Simulation summary

compound & symmetry & system & method & remark & result & experiment \\
\hline
tetragonal MnFeS2 & P-4m2, #115 & 2D slab, 4 ML & r2SCAN+D3(BJ) & - & density of electronic states g(E) within roughly 0.2 eV on either side of the Fermi level 0.889 states/eV per atom; spin polarization ratio near the Fermi energy -6.68 %; largest local magnetic moment (spin contribution) 3.644 μ_B & - \\
monoclinic Cd4Hg4Se2TeS5 & Cm, #8 & - & Stillinger-Weber (force field) & - & bulk modulus B 58 GPa & - \\
MgScIrPt & P4mm & Cd substituting for Mg, 1 in 8 & TM & doubtful: it includes the strain energy of another functional's geometry & substitution energy E_sub 0.9 eV & - \\
tetragonal MoPd4 & I4/m, #87 & neutral Mo(Pd) defect, 30-site supercell & r2SCAN+D3(BJ) & - & density of electronic states g(E) within roughly 0.4 eV on either side of the Fermi level 0.757 states/eV per atom & - \\
MgHg2Te3 & P3m1 & Bi substituting for Te (site 3 of 6), 1 in 18 & DFT-HSE06 & - & calculated maximum gap around the Fermi energy 0.260 eV; calculated E_LUMO − E_HOMO 0.000 eV & - \\
tetragonal PdAl4Si & I41/amd, #141 & - & BEEF-vdW & - & density of electronic states g(E) within roughly 0.4 eV on either side of the Fermi level 0.278 states/eV per atom & - \\
TiWCo3Al3 & P-4m2 & - & MS0 & - & density of electronic states g(E) within roughly 0.4 eV on either side of the Fermi level 0.449 states/eV per atom; spin polarization ratio near the Fermi energy -21.46 %; largest local magnetic moment (spin contribution) 1.869 μ_B & - \\
CsCl-type RuSi & Pm-3m, #221 & Ti(Si) defect, 1 out of 16 & DFT-r2SCAN & - & density of electronic states g(E) within roughly 0.4 eV on either side of the Fermi level 0.149 states/eV per atom & - \\
tetragonal NaAlSe2 & I-42d, #122 & - & DFT-PBEsol & - & mean atomic volume 26 Å³ per atom & NaAlSe2 (C2/c): volume 24.88 Å³/atom (diffraction) \\
tetragonal Ta4Al5 & I4/mmm, #139 & - & SevenNet-l3i5 (machine-learned potential) & - & lowest ω_opt(Γ) (< 0 if imaginary) 88.12 cm⁻¹ & - \\
hexagonal Zr2Zn2GaAl & P-6m2, #187 & (11-20) surface plane, 8.5 Å thick layer & DFT-r2SCAN & - & mean nearest-neighbour (NN) spacing 2.640 Å; slab thickness between the outermost nuclei 6.819 Å; min. internuclear distance 2.417 Å & - \\
tetragonal Mo8Ru & I4/mmm, #139 & neutral Ru(Mo) defect (next to 8 Mo), supercell size: 27 atoms, chemical potential limit: Ru-rich & DFT-PBEsol & - & ΔE_f 0.8 eV & - \\